Calculated properties

Ti4V2O13 (C2/c, #15); r2SCAN+rVV10; average volume per atom: 10.3 Å^3/atom
BeCdSi2P4 (I-4, #82); perturbation theory (r2SCAN); high-frequency dielectric constant used as input to AMSET: 9.4
Ga4N3 (C2/m, #12); HSE06; theoretical VBM–CBM gap: 1.58 eV
NaAgAs2Se4 (Pc, #7); r2SCAN with the gap of HSE06, with independent particles; maximum refractive index over all polarization directions at a wavelength of 1550 nm: 3.19
RuTeSe (Pca21); optB86b-vdW; crystallographic density Dx: 8.52 g/cm3; energy relative to competing phases: 16 meV per atom
FeO (P4_2/mmc, #131); r2SCAN+U; crystallographic density Dx: 4.90 g/cm3; energy relative to competing phases: 65 meV per atom; vs observed: FeO (wüstite, NaCl type, Fm-3m): density 5.7 g/cm³ (iron-deficient Fe1-xO)
Na4CdP2 (P2_1/m, #11); r2SCAN+rVV10; formation energy per atom: -0.45 eV/atom
MgMo2N3 (P6_3/mmc, #194); r²SCAN; formation energy per atom: -0.84 eV/atom
Ca2Al3Zr16N21 (R3m, #160); r2SCAN, for the best-conducting or the mean polarisation; lowest plasmon resonance energy (max-conductivity or avg. polarization): 2.68 eV
TlSbSe2 (C2/c, #15); r2SCAN+rVV10; formation energy per atom: -0.37 eV/atom
Pb2ThS4 (I-42d, #122); r²SCAN; compression modulus: 64 GPa
SiO2 (Pna21); r²SCAN; formation energy per atom: -3.05 eV/atom; vs observed: SiO2 (P3221): formation enthalpy -910.6 kJ/mol (298.15 K, CODATA key value)
wurtzite BeSe (P63mc); r2SCAN+rVV10; formation energy per atom: -0.94 eV/atom
ReB3 (P-6m2, #187); PBEsol; net magnetic moment μ: 0.00 μ_B/atom
LiAl2TaN4 (1 1 0) surface (Pmn2_1, #31); r²SCAN; surface energy γ: 1.60 J m⁻²
Sr4Ta2O9 (P-3c1); Meep, on r2SCAN with the gap of HSE06; metalens zone efficiency at 365 nm: 49 %
Cr3TiN4 (P-6m2, #187); r²SCAN; formation energy per atom: -0.83 eV/atom
double perovskite Cs2AgInF6; r²SCAN; crystallographic density Dx: 5.39 g/cm3; energy relative to competing phases: -24 meV per atom; cohesive energy (E_coh): 3.83 eV/atom
Mg2HgTe3 (Fdd2, #43), temperature: 900, bands: hse06, carriers: holes, doping: 19; AMSET without the carriers' screening of phonons (r2SCAN's bands fitted to HSE06's, with spin-orbit coupling); μh (AMSET, 900 K): 5 cm² V⁻¹ s⁻¹; hole mobility μh at 900 K along the second-highest-mobility axis (AMSET): 5 cm² V⁻¹ s⁻¹; Fröhlich scattering fraction for holes in the impurity-free crystal at 900 K: 96 %; Fröhlich scattering rate for holes in the pristine material at 900 K: 346.6 per ps; μh (p = 10¹⁹ cm⁻³, 900 K, AMSET): 5 cm² V⁻¹ s⁻¹; hole conductivity σp from AMSET (10¹⁹ holes/cm³, 900 K): 8 S/cm
Ca3PbSe4 (1 0 0) surface (Pm-3m, #221); r2SCAN+rVV10; surface energy γ: 0.51 J m⁻²
Ba3Dy2Zn2As2O5 (P42/mnm); r2SCAN+rVV10; crystallographic density Dx: 6.80 g/cm3; energy relative to competing phases: 3 meV per atom
CaHf5TiTaCo7Sb8 (R3m, #160), temperature: 300; Boltzmann equation in PET-MAD, on a structure that the potential relaxed and DFT didn't; average κL at room temperature (MLIP, BTE): 6.19 W/m·K; κL along the highest-κL direction (BTE, MLIP, 300 K): 8.00 W/m·K; MLIP-BTE phonon thermal conductivity at room temperature, minimised over all directions: 2.55 W/m·K; κL anisotropy (max/min) at room temperature from the phonon BTE with an ML potential: 3.14; direction-averaged LTC in the isotopically pure limit at room temperature (MLP-based phonon BTE): 6.23 W/m·K; avg. phonon linewidth/frequency (300 K, BTE, ML potential): 0.60 %
ZrTaSiBO8 (1 0 0) surface (I-4m2, #119); r²SCAN; surface energy γ: 0.90 J m⁻²
MgPa2O6 (C2/c, #15); HSE06; formation energy per atom: -3.56 eV/atom